formula, symmetry, system, theory, computed band gap E_g [eV], expt.
trigonal Ga3N2P, "P3m1, no. 156", "(11-20) face, film thickness 6.8 Å", HSE06, 1.8, -
monoclinic ordered CsK0.5Rb0.5Te2Se, "Cm, no. 8", -, r2SCANh, 1.3, -
CuSe2Cl, P21/c, "sheet, 2 layers", HSE06+D3(BJ), 1.6, bulk CuSe2Cl (P21/c): band gap 1.45 eV
orthorhombic In2GaPBi2, "F222, no. 22", -, LAK, 0.0, -
tolbachite (CuCl2), C2/m, "sheet, 3 layers", LDA, 0.3, -
Fe5Pd7, C2/m, "(100) surface, 6.6 Å film", PBEsol+DMFT, 0.0, -
CuGaSTe, Cc, -, HSE06, 1.7, -
trigonal SrIrGaO6, "P312, no. 149", "(11-20) face, film thickness 5.1 Å", HSE06, 2.0, -
orthorhombic Cs2CaClI3, "Immm, no. 71", -, vdW-DF-C09, 4.0, -
tetragonal LiAlSe2, "I-42d, no. 122", "(1 1 0) face, film thickness 8.3 Å", LDA, 2.8, "bulk LiAlSe2 (Pna21): band gap 3.6 eV (powder, optical band gap)"
tetragonal NiHfAs2, "P4/nmm, no. 129", -, HISS, 0.0, -
orthorhombic Y3AgPd2Si2Ge, "Amm2, no. 38", -, MS-B86bl, 0.0, -
tetragonal Al2AsBi, "I-42d, no. 122", "(1 1 0) face, film thickness 10.6 Å", HSE06, 1.0, -
rhombohedral SrSnS3, "R-3, no. 148", "(11-20) face, film thickness 10.2 Å", HSEsol, 1.9, -
tetragonal Mg5HfAg4, "P4/mmm, no. 123", -, HSE06, 0.0, -
Ti2NbPd8, C2/m, -, HSE06, 0.0, -
triclinic Pd7Cu4In, "P-1, no. 2", "(0 0 1) face, film thickness 13.2 Å", WC, 0.0, -
AgCu4Al2, -, "(100)-oriented film, ≈8-Å-thick layer with the outermost Ag substituted by Ir, indices in the ordered crystal's lattice basis", HSE06, 0.0, -
ZrAgPdSn, F-43m, -, HISS, 0.0, -
Nb, -, "(001)-oriented film, ~14 Å thick, outermost Nb replaced by Ti", HSE12, 0.0, -
wurtzite CuH, -, "(11-20) face, film thickness 5.7 Å", PBEsol, 0.8, -
rhombohedral SrCa2Ga9, "R-3m, no. 166", -, HSE06, 0.0, -
Ti2Ir2SiGe, Pmn21, -, HSE06, 0.0, -
hexagonal SrCuGe, "P6_3/mmc, no. 194", -, r2SCAN, 0.0, -